DFT results

monoclinic Y₂TaPO₈ (Cm, monoclinic)
functional: HSEsol
calculated band gap: 4.2 eV

zinc-blende GaAs (F-43m), -3% biaxial strain in the (001) plane
functional: PBEsol0
calculated band gap: 1.9 eV
observed: unstrained GaAs (F-43m): band gap 1.42 eV (300 K)

In5BN6 (P31m)
functional: DFT-PBEsol
calculated band gap: 0.3 eV

rhombohedral Zn₃Ga₂O₆ (R3m, rhombohedral)
functional: DFT (LDA)
calculated band gap: 0.8 eV

trigonal PbSiC₂ (P3m1, trigonal)
functional: BLYP
remark: doubtful: so small a gap may close between the k-points
calculated band gap: 0.0 eV

trigonal Sn₅S₃Se₇ (P3m1, trigonal)
functional: HSE06@PBE
calculated band gap: 1.3 eV

monoclinic K₄AgAuBiSb (Cm, monoclinic)
functional: DFT-PBE
calculated band gap: 1.1 eV

trigonal Cr₂WTa₃C₆ (P3, trigonal)
functional: DFT (LDA)
calculated band gap: 0.0 eV

monoclinic Co₃ZnF₈ (P2/m, monoclinic), uniaxial strain ε = +3% along [010]
functional: HSE03
remark: doubtful: the cells may be in different spin or electronic states, so their differences needn't come from the stated change
calculated band gap: 4.3 eV

NbRu2Al (Fm-3m), at 1.5 GPa
functional: DFT-PBE
calculated band gap: 0.0 eV

tetragonal Ni₆GeSi (P4/mmm, tetragonal), -2.4% (001) biaxial strain
functional: DFT-PBEsol
calculated band gap: 0.0 eV

tetragonal silver gallium disulfide, space group Cc before optimization
functional: GLLB-SC
calculated band gap: 2.2 eV
observed: band gap 2.7 eV (300 K, thermal gap)

orthorhombic SnGeO₄ (Cmmm, orthorhombic), +1.5% biaxial (001) strain at constant perpendicular cell length
functional: HSE06@PBE
calculated band gap: 2.4 eV

SnS (Pnma)
functional: HSE06@PBE
calculated band gap: 1.0 eV
observed: band gap 1.05 eV (alpha-SnS, orthorhombic Pnma)

Al2AsP (P-4m2)
functional: HSE06@PBE
calculated band gap: 1.9 eV

La2ScNb (Pmm2)
functional: LAK
calculated band gap: 0.0 eV

trigonal GaAlN₂ (P3m1, trigonal), -0.5% (0001) biaxial strain
functional: HSE06@PBE
calculated band gap: 4.1 eV

orthorhombic barium copper tin selenide (Ama2, orthorhombic), -1% (001) biaxial strain
functional: HSEsol
calculated band gap: 1.4 eV
observed: unstrained BaCu2SnSe4 (Ama2): band gap 1.72 eV (powder)

orthorhombic CuTaS₃ (Pnma, orthorhombic)
functional: r2SCAN0
remark: doubtful: the step to a band edge, which was taken from another method's bands, may not hold here
calculated band gap: 2.0 eV
observed: band gap 1.24 eV (photoluminescence)

trigonal TiSSe (P3m1, trigonal)
functional: PBE+rVV10L
calculated band gap: 0.0 eV

monoclinic CsCu₃S₂ (C2/m, monoclinic)
functional: DFT-HSE06
calculated band gap: 1.8 eV

cubic KCdF3 (Pm-3m)
functional: GW (G₀W₀@PBE)
calculated band gap: 6.1 eV

FeIr (R-3m)
functional: DFT-PBEsol
calculated band gap: 0.0 eV

BaPbZr2O6 (Pmm2), +0.8% uniaxial strain along [001]
functional: PBE0@PBE
calculated band gap: 5.6 eV

rock-salt sodium hydride
functional: DFT-PBEsol
calculated band gap: 3.6 eV

tetragonal AuCuSb (P4/nmm, tetragonal)
functional: DFT (LDA)
calculated band gap: 0.0 eV

erniggliite (Tl₂As₂SnS₆), -1.2% (0001) biaxial strain
functional: DFT-PBE
calculated band gap: 1.1 eV
observed: unstrained Tl2As2SnS6 (P-3): band gap 1.68 eV (powder, diffuse reflectance)

plumbous oxide, two-dimensional (2D) nanosheet, uniaxial strain εyy = -3%, y in-plane and ⊥ shortest lattice vector
functional: DFT-PBE
calculated band gap: 2.5 eV

monoclinic In₃Ga₂AlP₆ (Cm, monoclinic)
functional: DFT-PBEsol
calculated band gap: 0.9 eV

YAl3O6 (R3)
functional: GW (G₀W₀@PBE)
calculated band gap: 7.3 eV

orthorhombic platinum monosilicide, +2% (001) biaxial strain
functional: DFT-PBEsol
calculated band gap: 0.0 eV
observed: unstrained PtSi (B31, Pnma): band gap 0 eV (a metal, no gap)

A-type yttrium sesquioxide (P3̄m1, trigonal), +4.5% [112̄0]/[0001] shear strain
functional: GW (G₀W₀@PBE)
calculated band gap: 5.8 eV
observed: unstrained Y2O3 (Ia-3): band gap 5.6 eV (approximate value)